{"formula": "PbCu4GeS4Se2", "sg": "Cm, No. 8", "xc": "PET-MAD-S 1.6 (machine-learned potential)", "volume per atom [Å³/atom]": 21}
{"formula": "MnPbBaO4", "sg": "I4mm, No. 107", "xc": "r²SCAN", "maximum local spin moment [μB]": 2.731}
{"formula": "antiperovskite Sr3SnO", "sg": "Pm-3m", "case": "+1.5% shear strain between [110] and [001]", "xc": "SOGGA11-X", "calculated Eg [eV]": 1.5}
{"formula": "WCrB4", "sg": "P6/mmm, No. 191", "xc": "PBEsol+DMFT", "maximum dynamically screened moment of a d shell in the paramagnetic state [μB]": 1.156, "max. d-shell μ_inst [μB]": 2.167, "quasiparticle mass enhancement": 2.331}
{"formula": "ZnMgSe2", "sg": "R3m, No. 160", "case": "biaxial ε∥ = +2.4%, (10-10) plane", "xc": "TASK", "electron effective mass m* [m_e]": 0.21}
{"formula": "BiInAu3", "sg": "P3m1, No. 156", "case": "biaxial ε∥ = +3%, (0001) plane", "xc": "OFR2", "density of states within about 0.2 eV of the Fermi energy [states/eV per atom]": 0.343, "average of the two in-plane principal stresses (tension taken as positive) [GPa]": 2.858}
{"formula": "Ru2CuAg3", "sg": "Amm2, No. 38", "case": "biaxial ε∥ = +0.75%, (001) plane", "xc": "CHGNet 0.3.0 (machine-learned potential)", "volume per atom [Å³/atom]": 16}
{"formula": "Mo2ZrC2", "sg": "Immm, No. 71", "xc": "PET-MAD-S 1.6 (machine-learned potential)", "volume per atom [Å³/atom]": 13}
{"formula": "Al2Au5Y", "sg": "I4/mmm, No. 139", "xc": "HSE06", "remark": "doubtful: it includes the strain energy of another functional's geometry", "E_form [eV atom⁻¹]": -0.5}
{"formula": "In2CaSiO6", "sg": "Cc, No. 9", "case": "biaxial ε∥ = -1.2%, (001) plane", "xc": "HSE06", "calculated Eg [eV]": 3.9}
{"formula": "CrLuB4", "sg": "Cmmm, No. 65", "xc": "r²SCAN", "volume per atom [Å³/atom]": 9}
{"formula": "ZrBaN2", "sg": "R-3m, No. 166", "xc": "TM", "calculated Eg [eV]": 0.0, "expt.": "ZrBaN2 (P4/nmm): band gap 1.97 eV (polycrystal, optical absorption edge)"}
{"formula": "AlCu5AgRh", "sg": "Pmm2, No. 25", "case": "under +2.25% shear between [010] and [001]", "xc": "PBEsol+DMFT", "maximum dynamically screened moment of a d shell in the paramagnetic state [μB]": 0.099, "max. d-shell μ_inst [μB]": 1.117, "quasiparticle mass enhancement": 1.087}
{"formula": "AlIn6As7", "sg": "R3m, No. 160", "xc": "r²SCAN", "calculated Eg [eV]": 0.3}
{"formula": "HfNiGa", "sg": "P-62m", "case": "-1.5% biaxial strain in the (0001) plane", "xc": "rev-vdW-DF2", "density of states within about 0.2 eV of the Fermi energy [states/eV per atom]": 0.420}
{"formula": "RuTa", "sg": "P4/mmm, No. 123", "case": "-1.5% uniaxial deformation along [001]", "xc": "WC", "R(589 nm) [%]": 51.86, "n(589 nm)": 4.218, "k at 589 nm": 2.796, "n(193 nm)": 1.258, "k at 193 nm": 3.161}
{"formula": "LiAgBa2Te2F2", "sg": "P-4m2, No. 115", "case": "under +6.75% shear between [001] and [100]", "xc": "r²SCAN", "threshold energy for strong absorption (10 per micrometer) [eV]": 3.203, "R(589 nm) [%]": 18.93, "n(589 nm)": 2.540, "k at 589 nm": 0.000, "n(193 nm)": 1.374, "k at 193 nm": 1.540}
{"formula": "Zr4S2Se5Te", "sg": "P3m1", "case": "-1.5% biaxial strain in the (0001) plane", "xc": "r2SCAN+D3(BJ)", "volume per atom [Å³/atom]": 25}
{"formula": "Pb2Ti4O9F2", "sg": "C2/m", "case": "+2% biaxial strain in the (010) plane, other dimensions held", "xc": "r²SCAN", "electron effective mass m* [m_e]": 1.62}
{"formula": "PtNp", "sg": "Cmcm, No. 63", "case": "under biaxial strain of +3% in the (001) plane, other dimensions fixed", "xc": "optB88-vdW+SOC", "density of states within about 0.2 eV of the Fermi energy [states/eV per atom]": 2.835, "maximum local spin moment [μB]": 3.307, "largest orbital moment magnitude on any atom [μB]": 3.450}
{"formula": "FeNi3", "sg": "Pmmn, No. 59", "case": "biaxial ε∥ = -1%, (001) plane", "xc": "PBEsol+DMFT", "maximum dynamically screened moment of a d shell in the paramagnetic state [μB]": 2.392, "max. d-shell μ_inst [μB]": 2.669}
{"formula": "AlNiCl6", "sg": "C2/m, No. 12", "case": "biaxial ε∥ = +3%, (100) plane", "xc": "optPBE-vdW", "magnetic moment per atom [μ_B/atom]": 0.1}
{"formula": "Zn2BaAs2", "sg": "P-3m1, No. 164", "case": "biaxial ε∥ = -1%, (0001) plane", "xc": "HSE06", "calculated direct gap Eg,dir [eV]": 0.936, "median optical transition energy [eV]": 3.888}
{"formula": "CrLaH6", "sg": "R-3m, No. 166", "xc": "HSE06", "calculated Eg [eV]": 2.4}
{"formula": "ZrGeO4", "sg": "I4_1/amd, No. 141", "xc": "PET-OMat-S+D3(BJ) (machine-learned potential)", "bulk modulus K [GPa]": 198, "expt.": "ZrGeO4 (I41/a): bulk modulus 238 GPa (high-pressure angle-dispersive powder X-ray diffraction)"}
{"formula": "WHfO4", "sg": "I4_1md, No. 109", "xc": "r²SCAN", "E_form [eV atom⁻¹]": -2.8}
{"formula": "Al3N2P", "sg": "Cmc21", "xc": "PET-OMAD-S (machine-learned potential)", "remark": "without LO-TO splitting", "highest phonon wavenumber at q = 0 (without LO–TO splitting) [cm-1]": 673}
{"formula": "AuNi4Ti", "sg": "F-43m, No. 216", "case": "under an applied pressure of 10 GPa", "xc": "HSE06", "density of states within about 0.2 eV of the Fermi energy [states/eV per atom]": 0.361}
{"formula": "VNbSn2O8F2", "sg": "Cm, No. 8", "xc": "HSE12s", "calculated Eg [eV]": 5.2}
{"formula": "Ti5HfC2", "sg": "Pm, No. 6", "xc": "PET-OMat-S (machine-learned potential)", "E_form [eV atom⁻¹]": -0.5}
{"formula": "Al4NiRhRu2", "sg": "P4mm, No. 99", "xc": "r²SCAN", "bulk modulus K [GPa]": 205}
{"formula": "AlZnNi4Zr2", "sg": "P-3m1, No. 164", "xc": "SevenNet-0 (machine-learned potential)", "E_form [eV atom⁻¹]": -0.5}